HSE06 run on ScAl2GaO6 [R3] finished: calculated energy band gap = 6.56 eV
r2SCAN run on tetragonal Y5AgIn4 [No. 123], Cd at the In position (14-fold site), 1-in-16 replacement finished: cell length a = 3.608 Å, cell length c = 19.95 Å, average distance from the dopant site to its 14 nearest neighbors = 3.447 Å, volume change per atom = -0.026 %
HSE06+D3(BJ) run on trigonal Hf3S3Se2Te [No. 156], Sb at the Te position, 1-in-4 replacement finished: DOS within ~0.4 eV of EF = 0.120 states/eV per atom
HSE12s run on orthorhombic Ca2Ni3GaSi4 [No. 21] finished: DOS within ~0.4 eV of EF = 0.296 states/eV per atom
PBEsol run on trigonal CaInGaF6 [No. 149] finished: cell length a = 5.659 Å, cell length c = 5.606 Å
r2SCAN+SOC run on rhombohedral In6Al7 [No. 166], neutral Al monovacancy (6-fold site), 26-atom cell, Al-rich growth conditions (remark: doubtful: it includes the strain energy of another functional's geometry) finished: formation enthalpy = 0.45 eV
LDA run on tetragonal Au8Al [No. 139], (101) face, film thickness 14.4 Å finished: E_vac − EF = 5.28 eV
r2SCAN run on GdSi, (010) film, about 8 Å thick, with Ti for the outermost Gd (remark: doubtful) finished: E_vac − EF = 4.44 eV
HLE17 run on hexagonal Hf4InC2Sb [No. 187] finished: calculated energy band gap = 0.00 eV
PBEsol run on orthorhombic Cu2GaAlO4 [No. 51], neutral Ga antisite on the Cu site (site 2 of 2), 32 atoms/cell finished: calculated widest DOS gap near the Fermi level EF = 0.654 eV, calculated gap between the highest occupied and lowest unoccupied levels = 0.654 eV [measured: undoped CuAl0.5Ga0.5O2 (alloy, R-3m): band gap 2.84 eV (optical absorption)]
r2SCAN run on orthorhombic NbReS2Te2 [No. 44], neutral Te antisite on the S site (next to 1 Nb and 2 Re), 36 atoms/cell finished: mean outward displacement of first-shell atoms from the defect site = 0.035 Å, largest host-atom relaxation distance = 0.080 Å
r2SCAN run on TaIrZn2 [I-4m2], (100) surface, 4.2 Å film finished: surface formation energy = 1.91 J/m2
PBEsol run on monoclinic CuAg3Bi2O6 [No. 7] finished: V/N = 14.6 A^3/atom
LDA run on Y3AuZn2 [P4/mmm], neutral Zn vacancy, 24-atom cell finished: DOS within ~0.4 eV of EF = 0.855 states/eV per atom
TASK run on rhombohedral In2Al3P4Sb [No. 160], (11-20) face, film thickness 6.1 Å finished: ionization potential (IP) = 5.29 eV
rev-vdW-DF2 run on NbSe2 [P63/mmc], Sn substituting for Nb (site 2 of 2), 1 in 12 finished: DOS within ~0.4 eV of EF = 0.597 states/eV per atom
r2SCAN run on Cu2CrSiSe4 [Fmm2] finished: cell length a = 8.108 Å, length of lattice vector b = 8.109 Å, cell length c = 10.47 Å, volumetric mass density = 5.048 g/cm^3, mean nearest-neighbour (NN) spacing = 2.353 Å, average distance between Cr and its 4 nearest neighbours = 2.545 Å
PBEsol run on tetragonal MgRh2Pt [No. 123], neutral Mg monovacancy, 32-atom simulation cell, with respect to the elemental phases finished: formation enthalpy = 3.17 eV
r2SCAN+rVV10 run on orthorhombic BaSi2 [No. 62], Au at the Si position (site 1 of 3), 1-in-32 replacement finished: energy of substitution = 0.95 eV
LDA run on Ti2CoGa [P4/mmm], (110) surface, 7.8 Å film finished: DOS within ~0.2 eV of EF = 1.098 states/eV per atom
HSE06 run on orthorhombic Sr2Au3Al [No. 25] finished: calculated energy band gap = 0.00 eV
r2SCAN run on orthorhombic LiO2 [No. 61] finished: formation enthalpy = -0.98 eV atom⁻¹
vdW-DF run on tetragonal CaRh2GaGe [No. 129], (100) face, film thickness 8.3 Å finished: DOS within ~0.2 eV of EF = 0.456 states/eV per atom
r2SCAN+D3(BJ)-ATM run on scheelite-type LuVO4, (101) face, film thickness 13.5 Å finished: electron affinity (EA) = 3.10 eV